Formula, Space group, System, Method, Remark, Result, experimental value
CsAgCl2, C2/c, -, DFT-r2SCAN, -, net spin moment 0.00 μ_B/atom, -
NaBaOs2O6, P4/mmm, -, DFT-r2SCAN, -, bulk modulus 202 GPa, -
CrNiRbF6, "Imma, no. 74", -, r2SCAN+U, the magnetic order is undecided, net spin moment 0.11 μ_B/atom, -
PbFrI3, "Cmcm, no. 63", temperature: 200, r2SCAN+rVV10, -, "max. principal κ_L (200 K, BTE, r2SCAN) 0.95 W/(m·K); mean κ_lat at 200 K with no phonon–isotope scattering (r2SCAN phonon BTE) 0.68 W/(m·K); four-phonon scattering fraction for heat-carrying modes at 200 K from the Boltzmann transport equation with r2SCAN 13 %; MFP below which phonons contribute 50% of κ_lat at 200 K (r²SCAN, BTE) 6.0 nm; BTE-calculated LTC along the a axis at 200 K using r2SCAN 0.68 W/(m·K); lattice contribution to the thermal conductivity along b at 200 K (Boltzmann transport, r2SCAN meta-GGA) 0.42 W/(m·K)", -
GaGd3O6, "Cmc2_1, no. 36", -, DFT-HSE06, -, net spin moment 0.00 μ_B/atom, -
NbON, I41md, -, DFT-r2SCAN, -, volume per atom 13.2 A^3/atom, NbON (P21/c): volume 10.65 Å³/atom (diffraction)
Cs2GeI2Br4, "P4/mmm, no. 123", -, HSEsol, -, calculated E_gap 0.50 eV, -
HgPd, "P6/mmm, no. 191", without spin polarization, DFT-r2SCAN, -, calculated E_gap 0.00 eV, -
TaFeCa2O6, "P2_1/m, no. 11", -, r2SCAN+U, -, crystallographic density D_x 5.84 g/cm^3; energy above the lowest-energy combination of other phases 16 meV/atom, -
Rb2CrCl4, I4/mmm, -, r2SCAN+rVV10, -, formation energy -1.94 eV per atom, -
AlRb3O3, "C2/m, no. 12", -, r2SCAN+rVV10, -, formation energy -2.16 eV per atom, -
Tl2Ag2TeS, Pmn21, -, DFT-HSE06, -, calculated E_gap 0.94 eV, -
ReBa2O3N, "Immm, no. 71", -, DFT-r2SCAN, -, volume per atom 15.2 A^3/atom, -
BeSiP2, "Pna2_1, no. 33", -, DFT-HSE06, -, calculated direct gap E_g^dir 2.08 eV, -
Zn4NaAsP2, "R-3m, no. 166", -, r2SCANh, -, volume per atom 19.1 A^3/atom, -
yttrium sesquichloride, "C2/m, no. 12", -, r2SCAN+rVV10, -, calculated direct gap E_g^dir 0.98 eV, "optical gap 1.14 eV (at room temperature, from optical reflectance, on a pressed powder)"